Computed values

## trigonal Sn₃CuAu₂ (space group No. 164)
PET-OMAD-S (machine-learned potential) results
remark: without LO-TO splitting
top optical phonon: 211 cm⁻¹

## rhombohedral SbAsI₆ (space group No. 146), two-dimensional crystal, 2-layer stack
r2SCAN+D3(BJ) results
calculated band gap: 2.25 eV

## RuNiSi2 (space group Pmn21), (010) surface, 16.4 Å film
LAK results
remark: doubtful: it includes the strain energy of another functional's geometry
surface energy: 2.64 J/m²

## monoclinic NiRuGe₂ (space group No. 4), (100) slab, 4.8 Å thick film
DFT (LDA) results
work function: 4.67 eV

## ScInN2 (space group Cmmm)
DFT (PBE) results
lattice constant a: 4.637 Å
lattice constant b: 13.76 Å
lattice constant c: 4.613 Å
density: 6.356 g/cm³
mean distance to the nearest neighbour: 2.259 Å
shortest distance between two atoms: 2.224 Å

## PbO (space group Pmn21), sheet, 4 layers
HSE06@PBE results
ionization potential: 5.41 eV

## monoclinic Zn₅CdTe₂SSe₃ (space group No. 8)
PET-OMAD-S (machine-learned potential) results
volume: 24.5 Å³ per atom

## trigonal GaInSc₂O₆ (space group No. 164), (101̄0) slab, 5.8 Å thick film
DFT (PBEsol) results
mean distance to the nearest neighbour: 1.992 Å
distance between the film's outermost nuclei: 4.827 Å
shortest distance between two atoms: 1.904 Å

## β-H₂CdO₂, two-dimensional crystal, 2-layer stack
PBE+D3(BJ) results
ionization potential: 4.37 eV

## rhombohedral SnPbSeTe (space group No. 160), (112̄0) slab, 4.4 Å thick film
HSEsol results
ionization potential: 5.03 eV

## cubic calcium hydride fluoride (space group No. 216)
hybrid DFT (HSE06) results
calculated smallest direct gap: 6.670 eV

## monoclinic CdMg₄S₅ (space group No. 8), neutral Li interstitial defect, periodic cell with 30 atoms
DFT (PBE) results
largest shift of a host atom: 0.148 Å

## ilmenite-type lithium metaarsenate, F substituting for O, substituted fraction x = 1/24
DFT (r2SCAN) results
remark: doubtful: it includes the strain energy of another functional's geometry
substitution energy: 0.67 eV

## TiNbCN (space group P4/mmm), (110) surface, 4.3 Å film
DFT (PBEsol) results
density of states within about 0.2 eV of the Fermi level: 0.408 states/eV per atom

## 4H-SnS2 (space group P63mc), sheet, 3 layers
CHGNet 0.3.0+D3(BJ) (machine-learned potential) results
cleavage energy: 0.37 J/m²

## BCT-zinc(II) oxide
PET-OMat-S+D3(BJ) (machine-learned potential) results
volume: 12.7 Å³ per atom
observed: ZnO (P63mc): volume = 11.90 Å³/atom (298 K, diffraction)